formula	space group	system	theory	remark	result	measured
Li6O2Te	Pbam	-	HSE06 hybrid DFT	-	calculated bandgap 2.87 eV	-
BaW2O6	C2/m	-	r²SCAN+U	-	V/N 15.7 Å3/atom	-
PbSm2ZrO7	Ama2	-	r2SCAN meta-GGA	-	ρ 7.74 g/cc; decomposition energy ΔEd (compound minus competing phases) 33 meV/atom	-
CaYNi4Si4	P4/mmm	-	r2SCAN meta-GGA	-	bulk elastic modulus 129 GPa	-
NbOsSb	P-62m	-	HSE06 hybrid DFT	-	calculated bandgap 0.00 eV	-
RuO2	Pa-3	(111)-oriented surface	r2SCAN meta-GGA	-	E_ads of CO (r2SCAN) -1.52 eV	-
3C-SiC	-	(110)-oriented surface	band alignment in G0W0 (on r²SCAN's bands)	-	G₀W₀ ionization energy (IE) of the lowest-energy facet 7.08 eV; EA (G0W0) 4.51 eV	SiC (3C, F-43m): electron affinity = 3.8 eV; SiC (cubic, F-43m): ionisation energy = 7 eV (photoemission threshold)
Al	P-3m1	no spin	r2SCAN meta-GGA	-	enthalpy of formation 0.10 eV per atom	-
Li2Zn3SnS6	P-42_1m	-	HSE06 hybrid DFT	-	calculated bandgap 2.99 eV	-
Ta2WMo2O14	Pmn2_1	-	r²SCAN+rVV10	-	enthalpy of formation -2.50 eV per atom	-
MoPt	P4/nmm	without spin polarization	r2SCAN meta-GGA	-	ρ 15.68 g/cc; cohesive energy per atom 5.86 eV per atom; density of states at the Fermi level 0.613 per eV per atom	MoPt (phase not stated): density = 15.7 g/cm³ (approximate)
Al4O2(BO4)(BO3)	Cmc2_1	-	DD-r²SCANH	-	calculated bandgap 8.99 eV	-
BaB2C5	C2	-	r²SCAN+rVV10	-	ρ 3.49 g/cc; cohesive energy per atom 6.92 eV per atom; density of states at the Fermi level 0.01 per eV per atom	-
PtRuO4	Cmmm	-	r2SCAN meta-GGA	-	largest atomic magnetic moment 0.93 Bohr magnetons; saturation magnetization 0.00 T; unsigned degree of spin polarisation at EF 0.00 %; energy gain of the FM state over the most stable alternative spin configuration -84 meV per magnetic atom	-
VS2	I-4m2	(001)-oriented surface	r2SCAN meta-GGA	-	r2SCAN E_ads(H2O, molecular) -0.48 eV	-
B2 RhGa	Pm-3m	(110) surface, sites: 1	RPA, on RPBE's structures	-	E_ads(H) from the RPA -0.19 eV	-
Sc4Hf4SnC6	P2/m	interstitial He	r2SCAN meta-GGA	-	single-atom helium binding energy in the host -0.42 eV; excess volume of the cell with one added He atom over the pristine cell 2.9 Å^3; total magnetic moment of the cell with one extra He atom relative to the pristine cell 0.00 Bohr magnetons	-
Dy2Ge2O7	Fd-3m	F_O defect	the study of a defect in HSE06 (with r²SCAN's lattice and size correction)	4f levels left out	EC − ED (HSE06) 0.18 eV; acceptor transition level of the defect above the valence band maximum (HSE06) 4.98 eV; deepest defect transition level measured from the nearer of the VBM and CBM (HSE06) 0.18 eV	-
BaCu2SiTe4	P3_121	carriers: holes	HSE06 with spin-orbit coupling where it matters, at 300 K	-	hole density-of-states effective mass (HSE06) 0.43 m₀	-
Na4Ga3Ge3O12(OH)	R3c	gap: HSE06, wavelength: 589, thickness: 500	r²SCAN with independent particles and HSE06's gap	-	polarization anisotropy of the absorption onset 0.63 eV; α(589 nm) 0.00 per μm; photovoltaic efficiency limit for an absorber thickness of 500 nm 0.0 %; ε∞ (IPA) 2.45; Abbe coefficient 45.3	-
Ag4SCl2	Fd-3m	(100) surface	HSE06, as a correction to r²SCAN+rVV10	the crystal distorts in a learned potential	E_vac − E_VBM (HSE06) 6.86 eV; HSE06 electron affinity of the most stable surface 5.03 eV	-
Li4MgN2	C2/m	-	r2SCAN meta-GGA	-	net magnetic moment μ 0.00 μB per atom	-
Bi13Te12Se4Cl8	R-3m	(0001)-oriented surface	rev-vdW-DF2	-	workfunction 6.87 eV	-
Pd3As	I-4	-	B3LYP	-	V/N 16.1 Å3/atom	-
Ba2Sr2MgCdMo2O12	R-3	-	r²SCAN+rVV10	-	net magnetic moment μ 0.00 μB per atom	-
tetragonal LaVO4	I4_1/amd	neutral v_O defect	r2SCAN meta-GGA	-	ΔM_tot per vacancy 0.00 Bohr magnetons	-
CsSc4FeOsTe2	P4/mmm	-	r2SCAN meta-GGA	-	ρ 5.59 g/cc; decomposition energy ΔEd (compound minus competing phases) 43 meV/atom; cohesive energy per atom 4.59 eV per atom	-
ThCoNiGa2	P4/nmm	-	r2SCAN meta-GGA	-	ρ 9.66 g/cc; decomposition energy ΔEd (compound minus competing phases) 46 meV/atom; cohesive energy per atom 4.70 eV per atom; density of states at the Fermi level 0.63 per eV per atom	-
Pb2Sc8N7	P6_3/mmc	(0001)-oriented surface	r²SCAN+rVV10	-	workfunction 4.77 eV	-
K2AlH5	P4/mmm	(211)-oriented surface	r2SCAN meta-GGA	-	surface energy per unit area 0.29 J m⁻²	-
NaNbO2	P63/mmc	-	r2SCAN meta-GGA	-	net magnetic moment μ 0.00 μB per atom	-
gamma-Y2Si2O7	-	-	an estimate of Ce³⁺'s light (r²SCAN+U ΔSCF and a learned potential's force constants)	-	estimated Ce³⁺ Stokes shift 0.32 eV; estimated PL linewidth of each Ce(III) doublet component at T = 300 K 232 meV	-